Simulation summary

| compound | space group | system | theory | remark | result | measured |
|---|---|---|---|---|---|---|
| Hf₃TiCN₃ | P4mm, No. 99 | (110) surface plane, thickness t = 6.8 Å | PET-OMAD-S (machine-learned potential) | - | surface energy per unit area 1.53 J/m² | - |
| TiSnTe₄ | Imma, No. 74 | (110) surface plane, thickness t = 11.4 Å | AM05 | doubtful: it includes the strain energy of another functional's geometry | surface energy per unit area 0.21 J/m² | - |
| FeSi-type RuGe | - | - | DFT (PBE) | doubtful: the gap is so narrow that the bands may be crossed or inverted | computed bandgap energy 0.12 eV | band gap = 0.15 eV (B20 cubic, ceramic, electrical resistivity) |
| rock-salt lead selenide | - | neutral Pb self-interstitial (Pbᵢ), Pb-rich environment, 32 atoms per supercell | WC | doubtful | E_f 2.91 eV | - |
| LiRuIn₂ | Fm3̄m, No. 225 | (110) surface plane, thickness t = 11.4 Å | DFT (PBE) | doubtful: it includes the strain energy of another functional's geometry | surface energy per unit area 0.87 J/m² | - |
| tistarite (titanium(III) oxide) | - | (0001) surface plane, thickness t = 4.6 Å | CHGNet 0.3.0 (machine-learned potential) | - | surface energy per unit area 0.81 J/m² | - |
| Cd₂ZnS₃ | P3m1, No. 156 | Sb on the S site (Sb_S) (next to 4 Cd), 1/12 substitution | r²SCANh | - | computed energy separation between the highest filled and lowest empty states 0.000 eV | - |
| tetragonal STO | I4/mcm, No. 140 | (100) surface plane, thickness t = 8.3 Å | CHGNet 0.3.0 (machine-learned potential) | - | surface energy per unit area 0.84 J/m² | - |
| ZrGeO₄ (zirconium germanate) | - | (001) film, about 11 Å thick, with sulfur in place of the outermost oxygen | DFT (PBE) | - | ionization energy 6.05 eV | - |
| Ni₂BiAsP₂ | P2₁, No. 4 | - | DFT (r2SCAN) | - | computed bandgap energy 0.00 eV | - |
| Al₄Se₃S | Cm, No. 8 | - | r²SCAN+D3(BJ) | - | unit cell dimension a 16.43 Å; cell parameter along the b axis 3.693 Å; lattice parameter c 6.394 Å | - |
| RuCuAl | F-43m | Sn substituting for Al, 1 in 8 | DFT (PBE) | - | unit cell dimension a 5.711 Å; mean dopant–neighbour distance over the 4 closest atoms 2.534 Å; ΔV_atom/V_atom 1.714 % | - |
| TaTi₃Si₄ | Pmmm, No. 47 | neutral Ti-site vacancy (V_Ti) (site 1 of 3), supercell of 32 atoms | DFT (PBEsol) | - | N(E) within ~0.4 eV of E_F 0.606 states/eV per atom | - |
| TaNbC₂ | C2/m, No. 12 | (100) surface plane, thickness t = 15.7 Å | DFT (PBE) | - | N(E) within ~0.2 eV of E_F 0.381 states/eV per atom | - |
| ZrTiSi₄ | Amm2, No. 38 | - | DFT (PBEsol) | - | N(E) within ~0.2 eV of E_F 0.232 states/eV per atom | - |
| TiMo₃CN | Imm2, No. 44 | (010) surface plane, thickness t = 6.4 Å | DFT (PBEsol) | - | work function Φ 4.23 eV | - |
| MoN (molybdenum mononitride) | P3m1, No. 156 | P on the N site (P_N), 1/18 substitution | DFT-LDA | - | N(E) within ~0.4 eV of E_F 0.538 states/eV per atom | - |
| Hf₃TaS₃Se₅ | Pm, No. 6 | sheet, 2 monolayers | PBE+D3(BJ) | - | work function Φ 5.10 eV | - |
| In₃Al₂As₂Sb₃ | Imm2, No. 44 | - | DFT (PBE) | - | bulk elastic modulus 46 GPa | - |
| Al₂InGaTeSe₃ | Cm, No. 8 | - | HSEsol | - | computed bandgap energy 1.56 eV | - |
| Li₂ClI | R3̄m, No. 166 | - | AM05 | - | computed minimum direct energy gap 3.416 eV | - |
| beta-cobalt aluminide | - | (110) surface plane, thickness t = 8.1 Å | DFT (PBE) | - | mean distance to the closest neighbouring atom 2.438 Å; separation of the film's two opposite outermost atomic planes 6.236 Å; minimum atomic pair distance r_min 2.408 Å | - |
| NiHI | P6₃/mmc, No. 194 | (112̄0) surface plane, thickness t = 11.1 Å | DFT (PBE) | - | N(E) within ~0.2 eV of E_F 0.649 states/eV per atom | - |
| BaSrZrTiO₆ | F4̄3m, No. 216 | - | SCAN | - | average electron effective mass 0.62 m_0 | - |